Relaxed structures from a DFT study of Na on Si's site in GeSi (F-43m)

They can include metastable forms and reference structures, such as a clean host or a free molecule. Learned potentials proposed many of the starting structures, and made any amorphous part.

A periodic cell (Ge27NaSi26, charge -1), relaxed in r2SCAN with forces of up to 0.16 eV/Å left:
54
Lattice="-8.3202 0 8.3202 0 8.3202 8.3202 -8.3202 8.3202 0" pbc="T T T"
Ge -0.402 3.015 3.196
Si -6.895 7 4.05
Si -4.177 4.174 4.14
Si -9.751 9.564 4.211
Ge -2.768 2.797 5.543
Ge -5.568 5.616 5.475
Ge -5.522 11.008 5.53
Ge -8.293 8.237 5.566
Si -6.897 4.153 6.847
Si -9.688 6.848 6.949
Si -4.13 6.921 6.907
Si -12.419 9.569 6.886
Si -6.933 9.67 6.938
Si -9.68 12.485 6.955
Ge -5.13 3.005 7.925
Ge -8.294 5.453 8.343
Ge -11.069 8.237 8.347
Ge -5.536 8.268 8.316
Ge -2.742 11.008 8.309
Ge -8.309 11.06 8.329
Ge -5.527 13.842 8.315
Ge -11.03 13.92 8.34
Ge -16.407 8.447 8.547
Na -15.388 10.778 9.58
Si -9.793 4.157 9.735
Si -6.925 6.884 9.712
Si -12.589 7.003 9.741
Si -9.698 9.67 9.707
Si -4.157 9.668 9.713
Si -12.387 12.468 9.695
Si -6.926 12.469 9.71
Si -9.612 15.286 9.681
Ge -14.134 8.528 10.827
Ge -11.164 5.619 11.069
Ge -8.318 8.269 11.102
Ge -11.106 11.008 11.117
Ge -5.545 11.06 11.092
Ge -13.876 13.773 11.08
Ge -8.32 13.841 11.111
Ge -11.105 16.555 11.072
Si -12.566 9.562 12.391
Si -9.729 6.921 12.506
Si -6.92 9.668 12.482
Si -9.688 12.409 12.481
Si -12.483 15.166 12.473
Si -15.264 12.468 12.569
Ge -11.094 8.365 13.863
Ge -8.323 11.007 13.897
Ge -11.085 13.782 13.872
Ge -16.614 13.921 13.927
Ge -13.877 16.558 13.853
Si -9.616 9.556 15.341
Si -12.479 12.41 15.266
Si -15.274 15.288 15.343

A periodic cell (Ge64NaSi63, atomic moments summing to 0.5 μB), relaxed in r2SCAN:
128
Lattice="-11.0936 0 11.0936 0 11.0936 11.0936 -11.0936 11.0936 0" pbc="T T T"
Ge -8.322 5.573 2.769
Ge -11.09 8.358 2.773
Ge -0.384 3.091 3.149
Si -9.657 9.745 4.12
Si -4.168 4.173 4.151
Si -6.934 6.958 4.158
Si -12.529 12.405 4.216
Ge -5.549 0.007 5.542
Ge -11.093 5.561 5.542
Ge -5.549 5.564 5.541
Ge -13.865 8.326 5.543
Ge -8.32 8.351 5.533
Ge -8.295 13.838 5.549
Ge -2.788 2.804 5.567
Ge -11.055 11.07 5.56
Si -6.94 4.174 6.921
Si -4.158 6.944 6.934
Si -9.712 6.976 6.904
Si -12.48 9.712 6.934
Si -6.923 9.722 6.925
Si -15.252 12.478 6.931
Si -9.704 12.491 6.944
Si -12.469 15.27 6.946
Ge -5.523 2.802 8.299
Ge -8.317 5.605 8.276
Ge -2.764 5.567 8.327
Ge -16.643 8.329 8.321
Ge -11.094 8.325 8.321
Ge -5.539 8.34 8.32
Ge -13.862 11.101 8.322
Ge -8.312 11.097 8.322
Ge -11.088 13.876 8.33
Si -9.726 4.2 9.639
Si -12.483 6.936 9.703
Si -6.927 6.95 9.703
Si -15.25 9.714 9.706
Si -9.707 9.717 9.704
Si -4.146 9.726 9.704
Si -17.967 12.408 9.652
Si -12.476 12.49 9.709
Si -6.93 12.493 9.706
Si -15.24 15.268 9.714
Si -9.705 15.273 9.713
Si -12.472 18.052 9.714
Ge -7.945 3.093 10.705
Ge -16.645 5.563 11.094
Ge -11.086 5.555 11.1
Ge -5.502 5.602 11.092
Ge -13.864 8.327 11.092
Ge -8.318 8.331 11.091
Ge -19.414 8.36 11.095
Ge -2.741 8.364 11.099
Ge -16.627 11.073 11.129
Ge -11.089 11.101 11.097
Ge -5.545 11.099 11.09
Ge -2.778 13.848 11.068
Ge -13.856 13.876 11.097
Ge -8.318 13.878 11.093
Ge -11.087 16.661 11.099
Ge -22.079 11.23 11.197
Si -12.423 20.861 12.44
Si -12.544 4.198 12.46
Si -9.707 6.949 12.48
Si -15.281 6.977 12.474
Si -12.481 9.718 12.48
Si -6.932 9.717 12.48
Si -18.068 9.75 12.527
Si -15.243 12.492 12.481
Si -9.706 12.497 12.48
Si -4.167 12.495 12.48
Na -20.745 13.253 12.528
Si -17.966 15.282 12.497
Si -12.474 15.273 12.48
Si -6.939 15.274 12.481
Si -15.22 18.075 12.485
Si -9.706 18.063 12.479
Ge -2.783 11.077 13.836
Ge -19.506 11.185 13.779
Ge -8.331 5.548 13.857
Ge -13.909 5.605 13.87
Ge -11.095 8.332 13.87
Ge -5.55 8.325 13.868
Ge -16.656 8.354 13.864
Ge -13.865 11.098 13.874
Ge -8.322 11.101 13.863
Ge -16.639 13.837 13.892
Ge -11.094 13.878 13.868
Ge -5.556 13.877 13.863
Ge -13.863 16.655 13.866
Si -18.055 12.412 15.226
Si -6.936 12.49 15.25
Si -15.253 15.264 15.247
Si -9.705 15.276 15.246
Si -12.471 18.049 15.245
Si -12.483 6.951 15.259
Si -15.261 9.723 15.262
Si -9.706 9.72 15.254
Si -12.479 12.494 15.256
Si -20.785 15.285 15.318
Si -18.026 18.025 15.254
Si -15.256 20.806 15.251
Ge -13.867 8.34 16.646
Ge -8.318 8.327 16.636
Ge -16.631 11.124 16.648
Ge -11.097 11.099 16.642
Ge -13.869 13.878 16.641
Ge -8.323 13.879 16.628
Ge -16.637 16.641 16.643
Ge -11.092 5.607 16.687
Si -12.484 9.726 18.041
Si -15.251 12.493 18.03
Si -9.705 12.495 18.017
Si -18.035 15.266 18.029
Si -12.476 15.266 18.022
Si -15.254 18.041 18.026
Si -18.027 20.808 18.023
Si -20.795 18.079 18.06
Ge -11.088 8.364 19.443
Ge -13.868 11.128 19.413
Ge -8.35 11.078 19.401
Ge -11.117 13.846 19.408
Ge -16.639 13.88 19.411
Ge -13.87 16.641 19.409
Ge -19.415 16.658 19.418
Si -12.449 12.428 20.831
Si -15.258 15.268 20.804
Si -18.035 18.051 20.808
Si -20.841 20.86 20.853

A periodic cell (Ge64NaSi63, atomic moments summing to 0.5 μB), relaxed in r2SCAN:
128
Lattice="-11.0936 0 11.0936 0 11.0936 11.0936 -11.0936 11.0936 0" pbc="T T T"
Ge -11.092 8.362 2.767
Ge -0.371 3.096 3.152
Si -4.18 4.178 4.141
Si -6.95 6.962 4.143
Si -9.661 9.777 4.091
Si -12.533 12.412 4.206
Ge -5.564 5.569 5.528
Ge -13.867 8.329 5.539
Ge -8.338 8.364 5.506
Ge -2.799 2.805 5.554
Ge -11.064 11.075 5.55
Si -6.952 4.179 6.912
Si -4.171 6.945 6.922
Si -9.724 6.986 6.888
Si -12.484 9.717 6.93
Si -6.94 9.724 6.91
Si -15.262 12.483 6.925
Si -9.712 12.496 6.933
Si -12.478 15.267 6.934
Ge -5.539 2.806 8.291
Ge -8.332 5.611 8.26
Ge -2.779 5.562 8.313
Ge -16.646 8.33 8.319
Ge -11.101 8.329 8.319
Ge -5.559 8.337 8.305
Ge -13.87 11.106 8.315
Ge -8.323 11.1 8.311
Ge -11.095 13.878 8.322
Si -9.722 4.198 9.637
Si -12.487 6.935 9.7
Si -6.942 6.947 9.695
Si -15.255 9.718 9.702
Si -9.711 9.719 9.701
Si -4.167 9.725 9.688
Si -17.979 12.414 9.651
Si -12.484 12.494 9.702
Si -6.942 12.496 9.698
Si -15.253 15.265 9.708
Si -9.712 15.278 9.701
Si -12.485 18.045 9.7
Ge -7.959 3.078 10.735
Ge -11.091 5.55 11.096
Ge -5.522 5.592 11.085
Ge -13.868 8.33 11.086
Ge -8.324 8.33 11.087
Ge -2.776 8.344 11.078
Ge -19.418 8.363 11.093
Ge -22.172 11.116 11.104
Ge -16.637 11.076 11.122
Ge -11.098 11.103 11.088
Ge -5.556 11.103 11.08
Ge -2.78 13.845 11.068
Ge -13.864 13.878 11.092
Ge -8.327 13.882 11.085
Ge -11.096 16.661 11.09
Na -20.977 13.208 12.325
Si -12.465 20.823 12.438
Si -12.55 4.2 12.464
Si -9.712 6.945 12.475
Si -15.3 6.989 12.463
Si -12.485 9.721 12.475
Si -6.94 9.721 12.473
Si -18.098 9.78 12.525
Si -15.254 12.496 12.474
Si -9.715 12.498 12.472
Si -4.175 12.493 12.473
Si -17.975 15.281 12.503
Si -12.485 15.278 12.473
Si -6.946 15.276 12.471
Si -15.242 18.066 12.477
Si -9.716 18.065 12.469
Ge -19.566 11.265 13.719
Ge -16.682 8.368 13.849
Ge -2.79 11.08 13.831
Ge -13.928 5.613 13.854
Ge -8.33 5.554 13.857
Ge -11.099 8.331 13.863
Ge -5.557 8.329 13.862
Ge -13.875 11.1 13.864
Ge -8.329 11.106 13.856
Ge -16.643 13.841 13.891
Ge -11.102 13.883 13.859
Ge -5.565 13.878 13.854
Ge -13.872 16.661 13.861
Ge -8.334 16.665 13.851
Si -12.491 6.948 15.246
Si -15.276 9.724 15.247
Si -9.712 9.722 15.247
Si -18.075 12.417 15.205
Si -12.488 12.495 15.244
Si -6.942 12.491 15.245
Si -15.257 15.267 15.243
Si -9.715 15.277 15.239
Si -12.477 18.053 15.237
Si -15.26 20.807 15.247
Si -20.778 15.285 15.311
Si -18.029 18.032 15.251
Ge -13.881 8.337 16.627
Ge -8.324 8.331 16.63
Ge -16.654 11.124 16.626
Ge -11.106 11.102 16.631
Ge -5.554 11.1 16.63
Ge -19.388 13.841 16.638
Ge -13.873 13.88 16.634
Ge -8.333 13.878 16.622
Ge -16.642 16.645 16.638
Ge -11.104 16.655 16.63
Ge -11.099 5.596 16.668
Si -12.499 9.725 18.021
Si -15.276 12.497 18.004
Si -9.714 12.493 18.012
Si -18.038 15.268 18.024
Si -12.482 15.264 18.022
Si -15.258 18.044 18.022
Si -20.803 18.069 18.039
Si -18.031 20.808 18.019
Ge -11.106 8.346 19.41
Ge -13.899 11.123 19.382
Ge -8.354 11.08 19.395
Ge -11.119 13.844 19.407
Ge -16.646 13.88 19.406
Ge -13.875 16.644 19.405
Ge -19.42 16.663 19.408
Si -12.481 12.423 20.799
Si -15.258 15.264 20.799
Si -18.042 18.053 20.802
Si -20.842 20.822 20.813
Ge -16.65 16.656 22.177

A periodic cell (Ge27NaSi26, atomic moments summing to 0.5 μB), relaxed in r2SCAN with forces of up to 0.15 eV/Å left:
54
Lattice="-8.3202 0 8.3202 0 8.3202 8.3202 -8.3202 8.3202 0" pbc="T T T"
Ge -2.743 2.756 0.027
Ge -5.479 5.527 0.054
Ge -5.514 2.765 2.801
Ge -8.261 5.528 2.838
Ge -11.056 8.339 2.817
Ge -0.044 2.92 2.921
Si -6.845 6.982 4.129
Si -4.134 4.163 4.183
Si -9.643 9.691 4.202
Ge -5.542 5.563 5.535
Ge -8.285 2.759 5.573
Ge -11.047 5.536 5.588
Ge -13.815 8.341 5.58
Ge -8.257 8.292 5.57
Ge -11.055 11.12 5.585
Si -6.898 4.169 6.949
Si -4.141 6.929 6.928
Si -9.67 6.941 6.968
Si -12.438 9.697 6.997
Si -6.899 9.708 6.956
Si -9.659 12.494 6.977
Ge -0.547 7.702 7.762
Ge -5.427 2.887 8.302
Ge -8.286 5.547 8.348
Ge -5.515 8.307 8.336
Ge -11.068 8.295 8.378
Ge -8.284 11.083 8.351
Ge -11.076 13.876 8.351
Na -15.889 9.597 9.117
Si -9.695 4.177 9.73
Si -6.899 6.934 9.737
Si -9.682 9.71 9.736
Si -4.133 9.696 9.731
Si -6.902 12.476 9.734
Si -12.512 6.986 9.786
Si -12.448 12.483 9.768
Si -9.695 15.208 9.806
Ge -14.056 8.459 10.904
Ge -11.109 5.57 11.097
Ge -8.298 8.311 11.119
Ge -11.086 11.062 11.132
Ge -13.82 13.89 11.133
Si -12.586 9.646 12.369
Si -9.707 6.935 12.493
Si -6.903 9.696 12.503
Si -15.183 12.491 12.515
Si -9.686 12.46 12.506
Si -12.426 15.266 12.53
Ge -11.177 8.348 13.78
Ge -13.824 11.061 13.871
Ge -16.608 13.882 13.882
Si -9.772 9.695 15.179
Si -12.449 12.461 15.269
Si -15.147 15.21 15.259

A periodic cell (Ge64NaSi63, atomic moments summing to 0.5 μB), relaxed in r2SCAN:
128
Lattice="-11.0936 0 11.0936 0 11.0936 11.0936 -11.0936 11.0936 0" pbc="T T T"
Ge -2.78 2.773 0.005
Ge -8.293 8.318 0.036
Ge -2.775 0.007 2.766
Ge -11.062 8.322 2.798
Ge -5.567 8.33 2.761
Ge -0.113 2.96 2.925
Si -4.164 4.163 4.147
Si -9.639 9.749 4.12
Si -6.937 6.938 4.157
Si -12.465 12.462 4.161
Ge -2.784 2.778 5.542
Ge -5.552 5.546 5.541
Ge -0.009 5.554 5.547
Ge -13.866 8.322 5.543
Ge -8.337 8.324 5.529
Ge -2.783 8.325 5.54
Ge -11.067 11.074 5.533
Si -6.942 4.165 6.93
Si -9.717 6.95 6.916
Si -4.164 6.934 6.929
Si -12.481 9.718 6.923
Si -6.942 9.706 6.915
Si -15.262 12.472 6.929
Si -9.708 12.484 6.926
Si -12.48 15.248 6.928
Ge -8.31 0.021 8.315
Ge -11.078 2.784 8.313
Ge -5.553 2.779 8.316
Ge -2.778 5.544 8.314
Ge -13.866 5.55 8.319
Ge -8.329 5.575 8.291
Ge -16.644 8.323 8.32
Ge -11.098 8.328 8.311
Ge -5.555 8.325 8.31
Ge 0 8.293 8.292
Ge -13.872 11.095 8.318
Ge -8.323 11.089 8.31
Ge -11.094 13.863 8.316
Ge -5.552 13.867 8.315
Ge -8.32 16.639 8.32
Si -9.691 4.186 9.694
Si -12.486 6.948 9.701
Si -6.939 6.935 9.699
Si -15.267 9.719 9.708
Si -9.711 9.712 9.701
Si -4.161 9.706 9.699
Si -18.03 12.483 9.732
Si -12.487 12.487 9.702
Si -6.94 12.48 9.698
Si -15.258 15.251 9.705
Si -9.711 15.256 9.703
Si -12.485 18.023 9.707
Ge -0.484 10.585 10.593
Ge -8.247 2.882 11.05
Ge -5.556 5.543 11.087
Ge -11.092 5.563 11.082
Ge -13.876 8.329 11.088
Ge -8.323 8.322 11.086
Ge -16.659 11.081 11.116
Ge -11.101 11.095 11.086
Ge -5.553 11.089 11.083
Ge -13.874 13.864 11.094
Ge -8.326 13.862 11.088
Ge -11.096 16.637 11.092
Ge -5.549 16.635 11.088
Ge -13.921 19.361 11.099
Na -21.353 12.385 12.035
Si -12.501 4.197 12.471
Si -9.709 6.943 12.479
Si -15.275 6.955 12.467
Si -12.487 9.714 12.476
Si -6.939 9.711 12.475
Si -18.069 9.755 12.544
Si -15.266 12.485 12.479
Si -9.714 12.481 12.474
Si -4.169 12.478 12.473
Si -18.009 15.264 12.5
Si -12.487 15.256 12.477
Si -6.941 15.254 12.472
Si -15.29 18.001 12.494
Si -9.71 18.025 12.479
Si -12.535 20.718 12.511
Ge -19.543 11.223 13.743
Ge -13.9 5.578 13.859
Ge -8.309 5.569 13.866
Ge -11.099 8.326 13.863
Ge -5.553 8.326 13.867
Ge -13.877 11.092 13.863
Ge -8.325 11.095 13.861
Ge -16.653 13.847 13.886
Ge -11.1 13.864 13.862
Ge -5.553 13.866 13.858
Ge -13.872 16.636 13.87
Ge -8.32 16.638 13.866
Si -12.486 6.938 15.245
Si -15.269 9.708 15.245
Si -18.081 12.425 15.197
Si -12.489 12.481 15.248
Si -6.94 12.485 15.246
Si -9.714 15.254 15.246
Si -12.48 18.03 15.249
Si -15.252 20.805 15.25
Si -9.711 9.712 15.25
Si -20.755 15.28 15.285
Si -15.26 15.251 15.253
Si -18.023 18.043 15.263
Ge -8.324 8.327 16.64
Ge -16.676 11.1 16.604
Ge -11.102 11.093 16.635
Ge -5.554 11.093 16.629
Ge -19.388 13.841 16.636
Ge -13.873 13.865 16.637
Ge -8.324 13.869 16.634
Ge -16.64 16.641 16.641
Ge -11.099 16.637 16.637
Si -12.487 9.71 18.024
Si -15.306 12.486 17.978
Si -9.71 12.482 18.017
Si -18.03 15.256 18.024
Si -12.486 15.255 18.025
Si -20.793 18.013 18.008
Si -15.256 18.034 18.025
Si -18.027 20.808 18.026
Ge -13.928 11.105 19.352
Si -12.543 12.502 20.724
Si -15.253 15.255 20.793
Si -18.029 18.03 20.802
Si -20.74 20.741 20.755

A periodic cell (Ge27NaSi26, charge +1), relaxed in HSE06:
54
Lattice="-8.3202 0 8.3202 0 8.3202 8.3202 -8.3202 8.3202 0" pbc="T T T"
Ge -8.205 8.274 0.108
Ge -2.837 5.613 2.781
Ge -0.383 3.076 3.195
Si -4.18 4.167 4.137
Si -6.918 6.98 4.069
Si -9.753 9.585 4.233
Ge -2.767 2.825 5.549
Ge -5.539 5.61 5.479
Ge -5.508 11.003 5.545
Ge -8.279 8.253 5.579
Ge -8.328 13.901 5.591
Si -6.93 4.18 6.854
Si -9.698 6.874 6.941
Si -4.144 6.931 6.918
Si -12.402 9.586 6.884
Si -6.926 9.683 6.946
Si -9.669 12.47 6.966
Ge -5.126 3.075 7.932
Ge -8.289 5.509 8.349
Ge -2.727 5.578 8.306
Ge -5.532 8.288 8.32
Ge -2.748 11.011 8.315
Ge -8.297 11.059 8.34
Ge -5.507 13.81 8.323
Ge -11.058 8.254 8.361
Na -15.464 10.633 9.495
Si -9.781 4.178 9.705
Si -6.923 6.924 9.712
Si -12.569 6.982 9.718
Si -9.69 9.683 9.713
Si -4.158 9.682 9.715
Si -6.924 12.469 9.713
Si -9.647 15.235 9.742
Si -12.399 12.472 9.751
Ge -14.098 8.434 10.864
Ge -8.315 8.287 11.105
Ge -11.092 11.002 11.13
Ge -5.546 11.064 11.09
Ge -13.879 13.832 11.08
Ge -8.313 13.81 11.131
Ge -11.112 16.581 11.078
Si -12.573 9.578 12.385
Si -9.717 6.933 12.496
Si -6.92 9.681 12.478
Si -9.697 12.415 12.494
Si -12.465 15.189 12.491
Si -15.209 12.475 12.563
Ge -13.877 16.582 13.845
Ge -11.106 8.337 13.852
Ge -8.319 11.012 13.888
Ge -11.079 13.794 13.878
Si -9.644 9.588 15.311
Si -12.462 12.416 15.259
Si -15.216 15.235 15.309

A periodic cell (Ge27NaSi26, net moment 1 μB), relaxed in HSE06:
54
Lattice="-8.3202 0 8.3202 0 8.3202 8.3202 -8.3202 8.3202 0" pbc="T T T"
Ge -0.4 3.044 3.202
Si -4.179 4.171 4.137
Si -6.9 6.998 4.054
Si -9.757 9.562 4.227
Ge -2.769 2.812 5.547
Ge -5.555 5.614 5.475
Ge -5.506 11.001 5.536
Ge -8.279 8.241 5.577
Ge -8.309 13.911 5.601
Si -6.919 4.167 6.844
Si -9.695 6.858 6.943
Si -4.137 6.923 6.912
Si -12.407 9.562 6.881
Si -6.925 9.681 6.942
Si -9.675 12.479 6.962
Ge -5.118 3.042 7.917
Ge -8.29 5.482 8.346
Ge -5.533 8.277 8.317
Ge -2.742 11.004 8.306
Ge -8.302 11.062 8.335
Ge -5.518 13.835 8.321
Ge -11.037 13.911 8.326
Ge -11.059 8.241 8.361
Ge -16.454 8.38 8.499
Na -15.426 10.714 9.533
Si -9.792 4.168 9.716
Si -6.924 6.906 9.713
Si -12.585 7.001 9.737
Si -9.693 9.681 9.713
Si -4.159 9.678 9.712
Si -12.386 12.469 9.726
Si -6.925 12.475 9.711
Si -9.625 15.268 9.703
Ge -14.121 8.498 10.841
Ge -11.162 5.616 11.083
Ge -8.319 8.278 11.105
Ge -11.101 11 11.133
Ge -5.547 11.064 11.088
Ge -13.881 13.797 11.077
Ge -8.315 13.834 11.119
Ge -11.114 16.563 11.07
Si -12.569 9.556 12.389
Si -9.722 6.923 12.501
Si -6.922 9.678 12.479
Si -9.688 12.415 12.483
Si -12.475 15.171 12.481
Si -15.234 12.47 12.573
Ge -13.883 16.564 13.844
Ge -11.1 8.345 13.856
Ge -8.329 11.004 13.894
Ge -11.082 13.781 13.875
Si -9.631 9.558 15.325
Si -12.474 12.415 15.268
Si -15.253 15.268 15.33

A periodic cell (Ge27NaSi26, charge -1), relaxed in HSE06:
54
Lattice="-8.3202 0 8.3202 0 8.3202 8.3202 -8.3202 8.3202 0" pbc="T T T"
Ge -8.355 5.579 2.775
Ge -0.278 2.815 3.022
Si -6.963 7.087 4.037
Si -4.228 4.228 4.132
Si -9.854 9.668 4.276
Ge -5.62 5.703 5.429
Ge -5.554 11.043 5.511
Ge -8.361 8.304 5.571
Ge -2.932 2.891 5.672
Si -6.929 4.214 6.789
Si -9.705 6.858 6.945
Si -4.165 6.962 6.898
Si -12.511 9.48 6.938
Si -6.966 9.715 6.93
Si -9.72 12.547 6.972
Ge -4.925 3.235 7.666
Ge -8.306 5.468 8.341
Ge -5.566 8.315 8.306
Ge -2.767 11.041 8.295
Ge -8.34 11.107 8.319
Ge -2.691 5.713 8.357
Ge -11.073 8.226 8.371
Ge -16.401 8.541 8.532
Na -15.052 10.82 9.47
Si -9.767 4.139 9.727
Si -6.95 6.923 9.693
Si -9.717 9.706 9.695
Si -4.189 9.715 9.703
Si -12.364 12.54 9.67
Si -6.962 12.518 9.701
Si -9.615 15.413 9.705
Si -12.592 6.986 9.756
Ge -14.118 8.538 10.827
Ge -5.599 5.468 11.05
Ge -11.144 5.593 11.063
Ge -8.345 8.295 11.089
Ge -2.831 8.305 11.101
Ge -11.125 11.043 11.1
Ge -5.578 11.106 11.078
Si -12.581 9.597 12.384
Si -12.521 15.176 12.448
Si -9.752 6.944 12.491
Si -6.948 9.704 12.461
Si -15.311 12.46 12.513
Si -9.717 12.46 12.464
Ge -5.624 8.223 13.819
Ge -8.33 5.592 13.889
Ge -11.119 8.388 13.853
Ge -8.354 11.039 13.871
Ge -11.119 13.815 13.863
Si -9.645 9.593 15.319
Si -12.508 12.436 15.252
Si -15.335 15.302 15.329
Ge -13.878 13.873 16.619

A periodic cell (Ge27NaSi26, charge -2, net moment 1 μB), relaxed in HSE06:
54
Lattice="-8.3202 0 8.3202 0 8.3202 8.3202 -8.3202 8.3202 0" pbc="T T T"
Ge -2.822 5.527 2.778
Ge -8.378 11.036 2.839
Si -6.931 7.014 4.078
Si -4.194 4.155 4.193
Si -9.726 9.662 4.18
Ge -5.619 5.619 5.481
Ge -5.55 11.021 5.533
Ge -8.338 8.271 5.562
Ge -2.798 8.326 5.567
Ge -11.135 11.049 5.584
Ge -8.333 13.842 5.601
Si -6.972 4.199 6.874
Si -4.169 6.908 6.938
Si -6.959 9.679 6.948
Si -9.715 6.876 6.962
Si -12.503 9.572 6.954
Si -9.753 12.474 6.97
Ge -4.811 3.452 7.59
Ge -5.561 8.285 8.335
Ge -2.752 11.018 8.327
Ge -8.343 11.071 8.335
Ge -5.551 13.84 8.328
Ge -8.346 5.48 8.369
Ge -11.111 8.232 8.371
Ge -11.03 13.949 8.395
Ge -16.434 8.459 8.528
Na -14.804 10.551 9.258
Si -6.952 6.9 9.73
Si -9.729 9.677 9.718
Si -4.173 9.678 9.731
Si -6.951 12.468 9.723
Si -9.621 15.34 9.708
Si -9.739 4.109 9.763
Si -12.562 6.939 9.786
Si -12.417 12.529 9.752
Ge -14.079 8.457 10.895
Ge -8.348 8.279 11.122
Ge -11.134 11.025 11.128
Ge -5.562 11.068 11.113
Ge -13.913 13.804 11.13
Ge -8.342 13.852 11.118
Ge -11.107 16.592 11.114
Si -12.562 9.566 12.428
Si -9.742 6.894 12.516
Si -6.941 9.673 12.505
Si -15.308 12.432 12.521
Si -9.713 12.428 12.496
Si -12.503 15.196 12.496
Ge -8.349 11.018 13.914
Ge -11.11 13.802 13.89
Ge -13.918 16.545 13.889
Si -9.654 9.56 15.336
Si -12.497 12.408 15.277
Si -15.333 15.251 15.335

A periodic cell (Ge27NaSi26, charge -3), relaxed in HSE06:
54
Lattice="-8.3202 0 8.3202 0 8.3202 8.3202 -8.3202 8.3202 0" pbc="T T T"
Ge -0.781 3.545 3.563
Si -4.109 4.142 4.136
Si -6.842 6.926 4.08
Si -9.735 9.619 4.175
Ge -5.547 5.5 5.492
Ge -8.283 8.235 5.506
Ge -8.286 2.71 5.586
Ge -11.138 10.992 5.579
Si -6.812 4.082 6.942
Si -9.679 6.885 6.923
Si -4.118 6.88 6.884
Si -6.924 9.669 6.899
Si -9.683 12.456 6.861
Si -12.555 9.705 7.006
Ge -8.253 5.478 8.268
Ge -11.1 8.273 8.295
Ge -5.513 8.272 8.281
Ge -8.312 11.065 8.287
Ge -11.038 13.813 8.3
Ge -16.44 8.402 8.509
Ge -13.987 10.929 8.471
Si -12.465 12.411 9.595
Si -9.64 15.227 9.617
Si -9.727 4.197 9.652
Si -6.907 6.899 9.685
Si -12.558 6.997 9.713
Si -9.699 9.672 9.677
Si -4.131 9.666 9.697
Si -6.917 12.455 9.688
Na -15.904 10.386 10.29
Ge -14.069 8.442 10.869
Ge -11.141 5.6 11.015
Ge -13.798 13.804 11.025
Ge -11.059 16.545 11.05
Ge -8.304 8.287 11.08
Ge -11.115 11.036 11.07
Ge -5.521 11.061 11.084
Ge -8.313 13.831 11.091
Si -12.528 9.567 12.38
Si -9.7 6.91 12.47
Si -6.904 9.669 12.477
Si -9.679 12.395 12.469
Si -15.192 12.512 12.482
Si -12.464 15.204 12.459
Ge -11.075 8.334 13.84
Ge -13.837 11.022 13.806
Ge -11.069 13.801 13.85
Ge -16.561 13.908 13.895
Ge -13.841 16.591 13.88
Si -12.463 12.412 15.24
Si -9.612 9.558 15.303
Si -15.263 15.305 15.317
Ge -11.032 11.017 16.613
Ge -13.841 13.836 16.613

A periodic cell (Ge27NaSi26, charge -1, net moment 2 μB), relaxed in HSE06:
54
Lattice="-8.3202 0 8.3202 0 8.3202 8.3202 -8.3202 8.3202 0" pbc="T T T"
Ge -2.852 5.589 2.761
Ge -0.188 2.887 2.933
Si -6.937 7.022 4.064
Si -4.198 4.178 4.161
Si -9.748 9.654 4.171
Ge -2.783 2.759 5.518
Ge -5.603 5.634 5.471
Ge -8.331 8.291 5.548
Ge -5.555 11.055 5.522
Ge -0.025 5.583 5.592
Si -6.999 4.237 6.845
Si -9.737 6.917 6.937
Si -4.18 6.948 6.914
Si -12.46 9.64 6.881
Si -6.966 9.715 6.927
Si -9.746 12.494 6.937
Ge -4.984 3.35 7.729
Ge -8.352 5.537 8.347
Ge -2.739 5.631 8.337
Ge -5.566 8.325 8.308
Ge -8.345 11.104 8.315
Ge -2.773 11.056 8.302
Ge -11.118 8.29 8.351
Ge -16.487 8.457 8.487
Na -15.008 10.605 9.405
Si -9.784 4.178 9.719
Si -12.58 6.991 9.748
Si -6.958 6.951 9.702
Si -9.727 9.716 9.697
Si -4.184 9.715 9.707
Si -6.96 12.505 9.7
Si -12.427 12.553 9.748
Si -9.65 15.337 9.683
Ge -14.079 8.471 10.899
Ge -5.605 5.538 11.1
Ge -8.356 8.315 11.099
Ge -2.807 8.293 11.075
Ge -11.133 11.048 11.111
Ge -5.574 11.104 11.083
Ge -8.353 13.877 11.097
Si -12.572 9.606 12.413
Si -9.75 6.936 12.49
Si -6.953 9.715 12.47
Si -15.294 12.494 12.532
Si -9.726 12.465 12.474
Si -12.512 15.237 12.482
Ge -5.608 8.287 13.861
Ge -11.123 8.357 13.86
Ge -8.363 11.047 13.88
Ge -11.12 13.837 13.865
Si -9.674 9.607 15.309
Si -12.507 12.456 15.255
Si -15.321 15.302 15.316
Ge -13.881 13.876 16.628

A periodic cell (Ge27NaSi26, charge -1), relaxed in HSE06 with forces of up to 0.10 eV/Å left:
54
Lattice="-8.3202 0 8.3202 0 8.3202 8.3202 -8.3202 8.3202 0" pbc="T T T"
Ge -0.25 2.911 2.996
Si -4.199 4.192 4.14
Si -6.935 7.036 4.056
Si -9.779 9.657 4.202
Ge -5.604 5.645 5.451
Ge -8.333 8.297 5.55
Ge -5.55 11.05 5.519
Ge -2.827 2.802 5.567
Si -6.98 4.227 6.816
Si -9.726 6.912 6.936
Si -4.172 6.94 6.909
Si -12.495 9.596 6.918
Si -6.962 9.714 6.928
Si -9.723 12.511 6.942
Ge -5.01 3.28 7.748
Ge -8.335 5.521 8.329
Ge -2.711 5.65 8.342
Ge -5.566 8.313 8.307
Ge -2.773 11.048 8.292
Ge -8.338 11.104 8.318
Ge -11.103 8.277 8.359
Ge -16.458 8.49 8.5
Na -15.055 10.618 9.458
Si -9.779 4.175 9.7
Si -6.957 6.938 9.701
Si -12.582 6.989 9.747
Si -9.724 9.717 9.7
Si -4.185 9.713 9.702
Si -12.394 12.549 9.719
Si -6.96 12.511 9.702
Si -9.637 15.358 9.677
Ge -14.086 8.493 10.881
Ge -5.588 5.519 11.078
Ge -11.153 5.597 11.065
Ge -8.352 8.311 11.096
Ge -2.808 8.298 11.077
Ge -11.133 11.044 11.113
Ge -5.575 11.103 11.078
Ge -8.354 13.887 11.095
Si -12.574 9.595 12.407
Si -9.752 6.941 12.491
Si -6.954 9.715 12.467
Si -15.281 12.495 12.526
Si -9.727 12.468 12.473
Si -12.513 15.228 12.469
Ge -5.614 8.274 13.847
Ge -8.331 5.594 13.895
Ge -11.127 8.365 13.863
Ge -8.37 11.041 13.877
Ge -11.122 13.84 13.866
Si -9.666 9.591 15.313
Si -12.507 12.454 15.252
Si -15.328 15.303 15.319
Ge -13.883 13.878 16.624
